Computed values

B2 AlCo, under uniaxial strain of +2% in the [001] direction
functional: optB86b-vdW
V/N: 11 Å³ per atom

rock salt BaS
functional: DFT (PBE)
V/N: 33 Å³ per atom
measured: volume = 32.58 Å³/atom (diffraction)

MgO2Zn (space group R-3m, rhombohedral), under uniaxial strain of -0.8% in the [1-100] direction
functional: PET-OMAD-S (machine-learned potential)
V/N: 10 Å³ per atom

YNiSb (space group F-43m)
functional: DFT-LDA
V/N: 20 Å³ per atom
measured: volume = 20.96 Å³/atom (diffraction)

PdTe2 (space group P-3m1), -4.5% uniaxial strain along [11-20]
functional: PET-MAD-S 1.6 (machine-learned potential)
V/N: 25 Å³ per atom
measured: unstrained PdTe2 (P-3m1): volume = 23.90 Å³/atom (113 K, diffraction)

Hf2N2TaW (space group P4mm, tetragonal)
functional: r2SCAN+SOC
V/N: 14 Å³ per atom

AgBiCl6Cs2 double perovskite
functional: MS2
V/N: 32 Å³ per atom
measured: volume = 31.43 Å³/atom (293 K, diffraction)

cubic F2Pb
functional: vdW-DF
V/N: 18 Å³ per atom
measured: volume = 17.46 Å³/atom (diffraction)

Cu3Au-type Pt3Sn
functional: DFT (PBEsol)
V/N: 16 Å³ per atom
measured: volume = 16.00 Å³/atom (diffraction)

BInNSb (space group R3m, rhombohedral)
functional: DFT-LDA
V/N: 17 Å³ per atom

fcc Au, at 3 gigapascals
functional: EAM (force field)
V/N: 17 Å³ per atom
measured: Au (Fm-3m) at ambient pressure: volume = 16.96 Å³/atom (diffraction)

Tl (space group P63/mmc, hexagonal), at 0.5 gigapascals
functional: r2SCAN meta-GGA
V/N: 30 Å³ per atom
measured: Tl (P63/mmc) at ambient pressure: volume = 28.57 Å³/atom (297 K, diffraction)

wurtzite BN, -3.6% equibiaxial strain in (10-10)
functional: DFT (PBE)
V/N: 6 Å³ per atom
measured: unstrained BN (F-43m): volume = 5.91 Å³/atom (diffraction)

AuK3O (space group Pm-3m, cubic), -1% equibiaxial strain in (001)
functional: MACE-MPA-0+D3(BJ) (machine-learned potential)
V/N: 27 Å³ per atom
measured: unstrained AuK3O (Pm-3m): volume = 28.78 Å³/atom (diffraction)

B2GaN2P (space group I-4m2, tetragonal)
functional: r2SCAN+rVV10
V/N: 10 Å³ per atom

CN2NbTi2 (space group I4mm, tetragonal)
functional: SevenNet-l3i5 (machine-learned potential)
V/N: 10 Å³ per atom